Calculated properties

DFT (r2SCAN) gives Er<sub>2</sub>Mg<sub>2</sub>Ru (I4/mmm, tetragonal) a ħω_p,a of 4.5 eV and a Drude plasma energy ħω_p in the c direction of 5.2 eV.
DFT (r2SCAN) gives YRh<sub>2</sub>GeSi (I4mm, tetragonal) a ħω_p,a of 3.5 eV and a Drude plasma energy ħω_p in the c direction of 5.2 eV.
DFT (r2SCAN) gives Sc<sub>2</sub>PdCuGa<sub>4</sub> (Amm2, orthorhombic) an unscreened plasma frequency of 3.4 eV, a root-mean-square Fermi velocity of 0.48 ×10⁶ m/s, a logarithmic moment ω<sub>ln</sub> of the Eliashberg function of 16 meV, an Allen–Dynes root-mean-square phonon frequency ω<sub>2</sub> of 19 meV, an electron-phonon coupling constant λ times mean square phonon energy of 96 meV² and a phonon energy ħω where cumulative λ(ω) reaches λ/2 of 18 meV.
DFT (r2SCAN) gives dipalladium silicide (Pnma, orthorhombic) an unscreened plasma frequency of 4.3 eV, a root-mean-square Fermi velocity of 0.73 ×10⁶ m/s, a logarithmic moment ω<sub>ln</sub> of the Eliashberg function of 12 meV, an Allen–Dynes root-mean-square phonon frequency ω<sub>2</sub> of 19 meV, an electron-phonon coupling constant λ times mean square phonon energy of 110 meV² and a phonon energy ħω where cumulative λ(ω) reaches λ/2 of 11 meV. As measured, Pd2Si (P-62m) has a plasma energy of 2.8 eV (Drude fit to optical constants).
DFT (r2SCAN) gives BaZnSi (P6<sub>3</sub>/mmc, hexagonal) a ħω_p,a of 2.4 eV and a Drude plasma energy ħω_p in the c direction of 1.3 eV.
DFT-PBEsol gives Ti<sub>4</sub>GeSi<sub>7</sub> (P-1, triclinic) an unscreened plasma frequency of 3.1 eV, a root-mean-square Fermi velocity of 0.44 ×10⁶ m/s, an electronic density of states N(E<sub>F</sub>) for both spin directions of 0.26 per eV per atom, a λ of 0.20, a λ<sub>tr</sub> of 0.19 and a phonon energy ħω where cumulative λ<sub>tr</sub>(ω) reaches λ<sub>tr</sub>/2 of 35 meV.
DFT (r2SCAN) predicts that LaPd<sub>6</sub>Si<sub>4</sub> (P-6m2, hexagonal) has an unscreened plasma frequency of 3.7 eV, a root-mean-square Fermi velocity of 0.47 ×10⁶ m/s, an electronic density of states N(E<sub>F</sub>) for both spin directions of 0.38 per eV per atom, a λ of 0.37, a λ<sub>tr</sub> of 0.38 and a phonon energy ħω where cumulative λ<sub>tr</sub>(ω) reaches λ<sub>tr</sub>/2 of 15 meV.
DFT-PBEsol gives MnNiP (P-62m, hexagonal) a Drude plasma frequency for carriers of each spin separately of 1.1 eV, a per-spin electronic density of states D(E<sub>F</sub>) of 0.088 per eV per atom, a λ<sub>ep</sub> in each spin channel of 0.10 and a transport electron-phonon coupling constant for each spin channel of 0.11.
DFT (r2SCAN) predicts that Pd<sub>3</sub>S (Cmcm, orthorhombic) has an unscreened plasma frequency of 2.8 eV, a root-mean-square Fermi velocity of 0.46 ×10⁶ m/s, an electronic density of states N(E<sub>F</sub>) for both spin directions of 0.22 per eV per atom, a λ of 0.20, a λ<sub>tr</sub> of 0.20 and a phonon energy ħω where cumulative λ<sub>tr</sub>(ω) reaches λ<sub>tr</sub>/2 of 13 meV.
DFT (r2SCAN) gives SmZn5 (P6/mmm) an unscreened plasma frequency of 4.8 eV, a root-mean-square Fermi velocity of 0.71 ×10⁶ m/s, an electronic density of states N(E<sub>F</sub>) for both spin directions of 0.30 per eV per atom, a λ of 0.46, a λ<sub>tr</sub> of 0.46 and a phonon energy ħω where cumulative λ<sub>tr</sub>(ω) reaches λ<sub>tr</sub>/2 of 11 meV.
DFT (r2SCAN) gives SrPdGeN (P4/nmm) an unscreened plasma frequency of 3.4 eV, a root-mean-square Fermi velocity of 0.58 ×10⁶ m/s, an electronic density of states N(E<sub>F</sub>) for both spin directions of 0.23 per eV per atom, a λ of 0.38, a λ<sub>tr</sub> of 0.38 and a phonon energy ħω where cumulative λ<sub>tr</sub>(ω) reaches λ<sub>tr</sub>/2 of 22 meV.
DFT (r2SCAN) predicts that YbCdPb (P-62m, hexagonal) has a ħω_p,a of 1.6 eV and a Drude plasma energy ħω_p in the c direction of 2.0 eV.
DFT (r2SCAN) predicts that Ti6Ge5 (Ibam) has a ħω_p,a of 1.8 eV, a plasma energy ħω_p in the b direction of 1.3 eV and a Drude plasma energy ħω_p in the c direction of 2.8 eV.
DFT (r2SCAN) gives Ca2Cu2Ga (Immm) an unscreened plasma frequency of 4.5 eV, a root-mean-square Fermi velocity of 0.62 ×10⁶ m/s, an electronic density of states N(E<sub>F</sub>) for both spin directions of 0.40 per eV per atom, a λ of 0.32, a λ<sub>tr</sub> of 0.33 and a phonon energy ħω where cumulative λ<sub>tr</sub>(ω) reaches λ<sub>tr</sub>/2 of 13 meV.
DFT (r2SCAN) predicts that Y<sub>3</sub>Ru<sub>2</sub>Ge<sub>3</sub> (Cmcm, orthorhombic) has an unscreened plasma frequency of 2.2 eV, a root-mean-square Fermi velocity of 0.30 ×10⁶ m/s, an electronic density of states N(E<sub>F</sub>) for both spin directions of 0.41 per eV per atom, a λ of 0.37, a λ<sub>tr</sub> of 0.36 and a phonon energy ħω where cumulative λ<sub>tr</sub>(ω) reaches λ<sub>tr</sub>/2 of 15 meV.
DFT (r2SCAN) predicts that Pt2Te (P63/mmc) has a ħω_p,a of 5.7 eV and a Drude plasma energy ħω_p in the c direction of 7.3 eV.